Calculated properties

Crystal	Space group	Case	Functional	Remark	Total magnetic moment per atom [Bohr magnetons per atom]	expt.
tetragonal FeNi₃	I4/mmm, no. 139	-	rVV10	-	1.1	FeNi3 (Pm-3m): saturation moment per atom = 1.183 μB (magnetic induction)
Co8Fe4Si3Ge	Pm-3m	-	PBEsol	-	1.3	-
cubic ZnFeSr₂O₆	Fm-3m, no. 225	at p = 6 GPa	HSE06	-	0.4	-
tetragonal Pb₅CoGd	P4/mmm, no. 123	-	r²SCAN	-	1.2	-
YZr2Co3	P4/mmm	-	LDA	doubtful	0.0	-
rhombohedral ReCaF₆	R-3, no. 148	-1.6% uniaxial deformation along [0001]	B1WC	-	0.4	-
Sr3TiFe2O9	P4/mmm	-1.6% uniaxial strain along [110]	r²SCAN	-	0.5	-
trigonal CeLi₃Sb₂	P-3m1, no. 164	applied [11-20]–[1-100] shear of +1.2%	HSE06	-	0.2	-
cubic Al₂NiCo	Fm-3m, no. 225	-	GAM	-	0.2	-
C14H16Cu2N8S4	P-1	-	rVV10	-	0.0	-
trigonal DyBaO₆I	P312, no. 149	-	HSE06	-	0.6	-
hexagonal Zn₃Pt₂Nd	P6/mmm, no. 191	-	rMS-RPBEl	-	0.6	-
RbVBr3	P63/mmc	-1.5% uniaxial strain along [1-100]	r²SCAN	-	0.6	-
R-phase bismuth ferrite	-	+2% equibiaxial strain in (11-20)	PBEsol	-	0.0	BiFeO3 (perovskite): saturation moment per atom = 0.01 μB (in a saturating field, 5 K, weak ferromagnetism of canted antiferromagnet, epitaxial film, SQUID magnetometry)
MnTaMoIr	P-43m	-	rVV10	-	0.7	-
tetragonal Ni₉PtFeMn	P4mm, no. 99	-	PBEsol	-	1.0	-
orthorhombic NiPd₆Co₂	Fmmm, no. 69	+1.5% biaxial (001) strain at constant perpendicular cell length	PBEsol	-	0.8	-
tetragonal Ti₂SrEuO₆	I-42m, no. 121	at p = 2 GPa	PBEsol+SOC	-	0.7	-
tetragonal MnSn₂ (manganese distannide)	I4/mcm, no. 140	parallel spin configuration	AM05	-	0.7	-
hexagonal Fe₆NbGe₄Si₂	P6/mmm, no. 191	-	LDA	-	0.0	-
hexagonal CuPdCo₄	P-6, no. 174	-	r²SCAN	-	1.3	-
tetragonal PdUSb₂	P4/nmm, no. 129	-	MS0	not the ground state	0.5	-
MnFe2Ni	P4/mmm	-1.6% biaxial strain in the (001) plane	PBEsol	doubtful	0.7	-
L10 NiPt	P4/mmm	-	WC	-	0.5	Ni0.5Pt0.5 (alloy, Fm-3m): saturation moment per atom = 0.22 μB (average moment per atom)
MoFeIr2	Pmmm	on the lattice of CrFeIr2	rSCAN	-	0.7	-
tetragonal Ni₉Fe₂Cr	P4/mmm, no. 123	-	HSE06	-	1.4	-
monoclinic NiAgI₄	C2, no. 5	applied [010]–[100] shear of +4.5%	WC	-	0.0	-
hexagonal VSe (vanadium monoselenide)	P6₃/mmc, no. 194	+2.4% uniaxial deformation along [1-100]	r²SCAN	not the ground state	1.5	-
VCrFe4	F-43m	-	optB88-vdW	doubtful	1.6	-
tetragonal Pt₇Mn	I4/mmm, no. 139	at the lattice parameters of TiPt₇	v2-sregTM	-	0.6	-
cubic InLi₂Ce	Fm-3m, no. 225	-	optPBE-vdW	-	0.3	-
epsilon-iron carbide	-	-2.25% biaxial (0001) strain at constant perpendicular cell length	LDA	-	1.2	unstrained Fe3C (cementite, Pnma): saturation moment per atom = 1.2 μB (291 K, average per Fe atom at 18 C)